Computed values

ScInN2 (R-3m) / PET-MAD-S 1.6+D3(BJ) (machine-learned potential) / volume per atom 11.8 Å^3/atom
Sc2InAlN4 (scandium indium aluminum nitride) (R-3m), -2% axial strain in the [0001] direction / GGA-PBEsol / volume per atom 10.7 Å^3/atom
BiSbSeTe2 (Cm) / PBE+D3(BJ) / volume per atom 30.5 Å^3/atom
A15 V3Pb (Pm-3n) / DFT-LDA / volume per atom 14.8 Å^3/atom [experimental value: volume 15.04 Å³/atom (diffraction)]
Zr2VRu3Si3 (zirconium vanadium ruthenium silicide) (Amm2), biaxial ε∥ = +2.4%, (001) plane / GGA-PBE / volume per atom 15.7 Å^3/atom
Mn-Fe-Pt-Ni compound MnFePtNi5 (P4/mmm), biaxial ε∥ = -1%, (100) plane / PET-OMat-S (machine-learned potential) / volume per atom 11.6 Å^3/atom
GaAs (gallium arsenide) (P6_3/mmc), under an applied pressure of 1.5 GPa / r2SCAN+rVV10 (remark: doubtful: it relaxed to a cell whose proportions differ from the given one's by over 8%) / volume per atom 24.8 Å^3/atom [experimental value: GaAs (F-43m) at ambient pressure: volume 22.59 Å³/atom (diffraction)]
Zr-Zn compound ZrZn3 (Fm-3m) / GGA-PBE / volume per atom 16.5 Å^3/atom
GeSi5 (P3m1), biaxial ε∥ = +0.75%, (0001) plane / MS2 / volume per atom 20.8 Å^3/atom
Pt-Ni-Cu-Al compound PtNi3Cu2Al4 (P3m1), biaxial ε∥ = -0.5%, (10-10) plane / GGA-PBEsol / volume per atom 13.6 Å^3/atom
CdHg2Zn3S6 (cadmium mercury zinc sulfide) (Cm) / SevenNet-l3i5+D3(BJ) (machine-learned potential) / volume per atom 22.5 Å^3/atom
In5PAs4 (Cm), -4.5% biaxial strain in the (001) plane / GGA-PBEsol / volume per atom 26.3 Å^3/atom
NiCr3C4 (nickel chromium carbide) (Pmmm) / GGA-PBE / volume per atom 8.6 Å^3/atom
Y2GeSiO7 (Cm), -1% biaxial strain in the (001) plane / MACE-MPA-0 (machine-learned potential) / volume per atom 13.9 Å^3/atom
Ga4AsN3 (P-43m) / DFT-LDA / volume per atom 13.6 Å^3/atom
cuprite Cu2O, +1.5% axial strain in the [001] direction / GGA-PBE / volume per atom 13.5 Å^3/atom [experimental value: unstrained Cu2O (Pn-3m): volume 12.96 Å³/atom (diffraction)]